DFT results

crystal, symmetry, system, theory, calculated smallest direct gap [eV], observed
Sn6Si3Ge, R3m, at 1.5 GPa, HSE06 hybrid DFT, 0.235, -
rhombohedral Al₅N₂P₃, R3m, on the lattice of Ga5N2P3, mTASK, 1.420, -
rhombohedral SiO₂, R32, at 20 GPa, GLLB-SC, 9.010, "SiO2 (P42/mnm) at ambient pressure: optical gap 8.75 eV (single crystal, 290 K, optical absorption threshold)"
trigonal Ba₃Ga₂WO₉, P-3m1, -, HISS+SOC, 4.568, -
rhombohedral Zn₄SSe₃, R3m, -, HSE06 hybrid DFT, 2.491, -
Zn3Hg3SeTe5, Pmm2, -, r²SCAN+D4, 0.362, -
rhombohedral Cd₃Mg₂STe₄, R3m, -, r²SCANh, 1.426, -
alpha-Ga2O3, R-3c, -, evGW0@PBEsol, 5.043, smallest direct gap 5.3 eV (α (corundum))